DFT results

Experimentally, RhMnP (P-62m) has a saturation moment per atom of 1 μB (4.2 K, magnetization). When RhMnP (No. 129) is calculated with r2SCAN, the magnetic moment is 1.12 μB per atom. When CuBa2O2I2 (No. 11) is calculated with r²SCAN+rVV10, the magnetic moment is 0.00 μB per atom. When PbI2 (P63/mmc) is calculated with r²SCAN+rVV10, the magnetic moment is 0.00 μB per atom. We ran r2SCAN on NaKSi2O5 (No. 4) and found that its magnetic moment is 0.00 μB per atom. When Ra4GaTe5 (C2/m) is calculated with r2SCAN, the magnetic moment is 0.00 μB per atom. When VMgSrN3 (No. 14) is calculated with r2SCAN, the magnetic moment is 0.00 μB per atom. We ran r2SCAN on Mn2BC (Cmcm) and found that its magnetic moment is 0.00 μB per atom. When ThSbF (No. 129) is calculated with r2SCAN, the magnetic moment is 0.00 μB per atom. When YGdS3 (No. 63) is calculated with r²SCAN+rVV10, the magnetic moment is 1.40 μB per atom. When Cr2Li3O5 (No. 5) is calculated with r²SCAN+U (remark: the magnetic order is undecided), the magnetic moment is 0.50 μB per atom. When BeCuCs2F6 (No. 166) is calculated with r2SCAN (remark: the magnetic order is undecided), the magnetic moment is 0.00 μB per atom. When K2Cs (No. 194) is calculated with PBE, the magnetic moment is 0.00 μB per atom. When Na2Ni2SnO6 (C2) is calculated with r2SCAN, the magnetic moment is 0.00 μB per atom. We ran r2SCAN on KBiF4 (I41/amd) and found that its magnetic moment is 0.00 μB per atom. We ran r2SCAN on TlZnK4P3 (No. 174) and found that its magnetic moment is 0.00 μB per atom. When Pb(OH)3 (R3) is calculated with r²SCAN+rVV10, the magnetic moment is 0.00 μB per atom. When PdCs2ClF3 (No. 38) is calculated with r2SCAN, the magnetic moment is 0.00 μB per atom. We ran r²SCAN+rVV10 on CdSnSeBr2 (Pnma) and found that its magnetic moment is 0.00 μB per atom. When RbU2O6 (P4/nmm) is calculated with r2SCAN (remark: the magnetic order is undecided), the magnetic moment is 0.00 μB per atom. When Fe3O7PH (No. 1) is calculated with r²SCAN+U+rVV10, the magnetic moment is 0.00 μB per atom. When Pd2Rb5Cl9 (No. 12) is calculated with r²SCAN+rVV10, the magnetic moment is 0.00 μB per atom. When Mo3Y2Si4 (No. 14) is calculated with r2SCAN, the magnetic moment is 0.00 μB per atom. We ran r²SCAN+rVV10 on CrSbO4 (No. 65) and found that its magnetic moment is 0.00 μB per atom. When Na2P3 (No. 69) is calculated with r2SCAN, the magnetic moment is 0.00 μB per atom.